## CaMnO3 (space group P63/mmc)
DFT (LDA) results
remark: not the ground state
V/N: 10.5 Å³ per atom

## Sc4InN5 (space group I4/m), +2% biaxial strain in the (001) plane
DFT-PBEsol results
V/N: 11.7 Å³ per atom

## SnPb2Si3Ge6 (space group P31m), -2.4% biaxial strain in the (0001) plane
WC results
V/N: 24.7 Å³ per atom

## AgKTa2S6 (space group Cmmm)
DFT-PBEsol results
V/N: 20.5 Å³ per atom

## Hf4Ti3N7 (space group R-3m), +3% uniaxial strain along [0001]
DFT-r2SCAN results
V/N: 10.9 Å³ per atom

## LiMoSO (space group R3m)
MACE-MPA-0 (machine-learned potential) results
V/N: 15.0 Å³ per atom

## ordered Ag2Se0.5Te0.5 (space group Pc), at a pressure of 1 GPa
PET-OMat-S (machine-learned potential) results
V/N: 21.9 Å³ per atom

## ordered MoS0.25Se1.75 (space group P3m1), under biaxial strain of -1% in the (0001) plane
GFN1-xTB (tight binding) results
remark: doubtful: it relaxed to a cell whose proportions differ from the given one's by over 8%
V/N: 19.6 Å³ per atom

## Rb3TiF7 (space group P4/mbm), under biaxial strain of +0.5% in the (001) plane
DFT-PBE results
V/N: 19.0 Å³ per atom
experiment: unstrained Rb3TiF7 (P4/mbm): volume = 18.28 Å³/atom (diffraction)

## FeNiB2 (space group P21/m), [001] axis strained uniaxially by +1.6%
DFT-PBEsol results
V/N: 7.7 Å³ per atom

## ordered Ge0.75Si0.25O2 (space group R-3), under biaxial strain of -1.2% in the (0001) plane
SevenNet-l3i5 (machine-learned potential) results
V/N: 8.5 Å³ per atom

## Bi2Sb4Se2Te7 (space group C2/m), [010] axis strained uniaxially by +1.6%
PBE+D3(BJ) results
V/N: 31.0 Å³ per atom